Simulation summary

wurtzite indium(III) arsenide [P6_3mc, no. 186] by GFN1-xTB (tight binding) => volume 28.1 Å³ per atom [experimental value: InAs (F-43m): volume = 27.79 Å³/atom (diffraction)]
Ruddlesden-Popper Sr2ZrO4, uniaxial [001] strain of -0.8% by WC => volume 15.3 Å³ per atom